[HSE] Li4HfF8 (Pnma): calculated band gap = 9.40 eV
[r2SCAN+rVV10] Nb2Ni3P4 (P-3m1): calculated band gap = 0.00 eV
[r²SCAN] BaSnRuO5 (P-1): calculated band gap = 0.44 eV
[r2SCAN+rVV10] NiHfSe4 (P-3m1): calculated band gap = 0.00 eV
[r2SCAN+rVV10] NiAs-type cobaltous sulfide (P6_3/mmc): calculated band gap = 0.00 eV
[r²SCAN] SrCuC (C2/m): calculated band gap = 0.00 eV
[HSE] MnGaAlTe3Se (P3m1): calculated band gap = 0.00 eV
[HSE] LiB5O2N4 (P-4m2): calculated band gap = 6.18 eV
[HSE] CsTlMnCl6 (F-43m): calculated band gap = 0.82 eV
[r²SCAN] Ag3(HSeO4)(SeO4) (P1): calculated band gap = 1.35 eV
[r²SCAN] CoNi2Zn (Fm-3m): calculated band gap = 0.00 eV
[r2SCAN+rVV10] Mg2CdTe3 (Cc): calculated band gap = 2.40 eV
[r2SCAN+rVV10] B2SeS2 (C2/c): calculated band gap = 1.14 eV
[r²SCAN] BaAu3GaS4 (C2/c): calculated band gap = 1.93 eV
[r2SCAN+rVV10] FeGa3O6 (R3m): calculated band gap = 1.56 eV [experiment: Ga1.5Fe0.5O3 (alloy, C2/m): band gap 2.78 eV (film, doped, optical transmission)]
[r2SCAN+rVV10] Ca2Bi2(PO4)3Cl (P1): calculated band gap = 3.12 eV